First-principles data

Al1 As6 Ga5 In2 N2 (Cm, no. 8) was studied in PET-OMAD-S (machine-learned potential), where its bulk elastic modulus equals 75 GPa. Within GGA-PBEsol, the (001) surface of Ruddlesden-Popper Ba2PbO4 (I4/mmm) (19.9 Å film) is found to have a γ_surf of 0.59 J/m². The (001) surface of InI (Cmcm) (4.7 Å film) was studied in r²SCAN, where its ionisation energy equals 5.53 eV. Within SCAN, a two-dimensional (2D) nanosheet of S1 Se1 W1 (R3m, no. 160) (2 ML) is found to have a calculated min. direct gap of 1.298 eV. As measured, S1 Se1 W1 (alloy, P63/mmc) has an optical gap of 1.77 eV (1 layer, micro-photoluminescence peak). Within GGA-PBEsol, Ge1 O8 Zr3 (I-42m, no. 121) is found to have an E_form of -3.13 eV/atom. Within DFT-LDA, Hf1 Si6 Ta2 (C222, no. 21) (remark: doubtful: it includes the strain energy of another functional's geometry) is found to have an E_form of -0.58 eV/atom. Within GGA-PBEsol, Au substituting for Zn (site 3 of 3) in Mg3Zn3S5Se (P3m1) (1 in 9) is found to have a substitution energy E_sub of 2.32 eV. Within GGA-PBE, the Hf1 Mo1 N2 (11-20) surface (P-6m2, no. 187) (4.4 Å thick layer) is found to have a vacuum work function of 3.89 eV. A neutral K vacancy (9-fold site) in K4CdP2 (R-3m) (28-atom cell) was studied in PBE0 (remark: doubtful), where its calculated largest energy gap near the Fermi level equals 1.396 eV. Within MACE-MPA-0 (machine-learned potential), Al2 Nb1 O8 Ta1 (Cm, no. 8) is found to have a volume of 12.4 Å^3/atom. Within SevenNet-0+D3(BJ) (machine-learned potential), S on the F site (S_F) in L-SbOF (substituted fraction x = 1/8) is found to have a substitution energy E_sub of 3.49 eV. Within GGA-PBEsol, the (100) surface of GeSi5 (I-4m2) (5.8 Å film, hydrogen-capped) is found to have a calculated min. direct gap of 1.364 eV. Within HSE06@PBE, S3 Sb2 (Pnma, no. 62) is found to have a calculated energy gap of 1.71 eV. In the lab, it shows a band gap of 1.72 eV (orthorhombic, 298 K, direct). Within GGA-PBEsol, Bi on the Te site (Bi_Te) (site 6 of 6) in Cd3 Mg1 Te6 Zn2 (P3m1, no. 156) (substituted fraction x = 1/18) is found to have an a-axis lattice constant of 4.458 angstrom, a cell length c of 22.35 angstrom, a mean distance between the dopant and its 4 nearest neighbours of 2.811 angstrom and an atomic volume change ΔΩ/Ω0 of 0.279 %. Nb1 O6 Sr2 Zr1 (Fm-3m, no. 225) was studied in vdW-DF, where its density of electronic states g(E) within roughly 0.4 eV on either side of the Fermi level equals 0.210 states/eV per atom. Within HSE06@PBE, Au2O3 (Fdd2) is found to have a calculated energy gap of 2.39 eV. Within PW91, Mg substituting for Al (site 2 of 4) in InAl2Sb3 (P1) (1 in 8) (remark: doubtful: it includes the strain energy of another functional's geometry) is found to have a substitution energy E_sub of 0.31 eV. A neutral Pt-on-Si antisite (Pt_Si) in Pd1 Pt1 Si1 (I-4m2, no. 119) (24-atom host supercell, chemical potentials taken from the elemental phases) was studied in PET-OMat-S (machine-learned potential) (remark: doubtful), where its energy of formation equals 2.78 eV. A sheet of Sn2PtS4Se2 was studied in RPBE, where its ionisation energy equals 6.26 eV. Within HSE06@PBE, a two-dimensional (2D) nanosheet of Sb2 Se2 Te1 (R3m, no. 160) (2 ML) (remark: doubtful) is found to have a conduction band minimum below the vacuum level of 4.93 eV. S on the Br site (S_Br) in Br4 F2 Mg3 (I4/mmm, no. 139) (substituted fraction x = 1/16) was studied in GGA-PBEsol, where its net magnetic moment of the simulation cell (spin only) equals 0.999 μB and its largest on-site spin moment equals 0.452 μB. Within DFT-LDA, Br3 Fe4 P3 Sr2 (Amm2, no. 38) is found to have a calculated energy gap of 0.00 eV. Within MACE-MPA-0+D3(BJ) (machine-learned potential), Ga1 Li1 Se2 (R3m, no. 160) is found to have a volume of 22.8 Å^3/atom. Experimentally, Ga1 Li1 Se2 (Pna21) has a volume of 22.98 Å³/atom (diffraction). The (11-20) surface of wurtzite AlP (P63mc) (3.9 Å film) was studied in DFT-LDA, where its conduction band minimum below the vacuum level equals 3.98 eV. the Co1 Fe2 Ni1 (110) surface (P4/mmm, no. 123) (4.1 Å thick layer) was studied in GGA-PBE, where its vacuum work function equals 4.40 eV. Within GGA-PBEsol, a neutral Sn-site vacancy (V_Sn) in rutile SnO₂ (P4₂/mnm, no. 136) (24-site supercell) is found to have an average outward displacement of the defect's nearest neighbors of 0.087 angstrom and a largest displacement magnitude among host-lattice atoms of 0.101 angstrom. Within HSE06@PBE, Ga on the Al site (Ga_Al) (site 2 of 2) in Al2 As4 In3 P1 (Cm, no. 8) (substituted fraction x = 1/6) is found to have a calculated largest energy gap near the Fermi level of 1.078 eV and a calculated energy of the lowest unoccupied state relative to the highest occupied state of 1.078 eV. The (11-20) surface of Bi4Te2Se (R-3m) (6.6 Å film) was studied in GGA-PBEsol, where its calculated energy gap equals 0.00 eV. ordered Mg₀.₅Zn₀.₅O (P4/mmm, no. 123) was studied in DFT-LDA, where its E_form equals -2.38 eV/atom. Au1 K2 O1 Rb1 (P4/mmm, no. 123) was studied in PW91, where its elastic Debye temperature θD equals 173.8 K. Within GGA-PBE, In1 O7 Sc1 Si2 (C2, no. 5) (remark: doubtful: it includes the strain energy of another functional's geometry) is found to have an energy relative to the composition-weighted average of In₂Si₂O₇ and Sc₂Si₂O₇ in their C2/m forms of 2.789 meV atom⁻¹. A neutral Sb vacancy (6-fold site) in Sb4S3Te3 (P-1) (30-atom cell, from the pure elements) was studied in WC (remark: doubtful: it includes the strain energy of another functional's geometry), where its energy of formation equals 1.16 eV.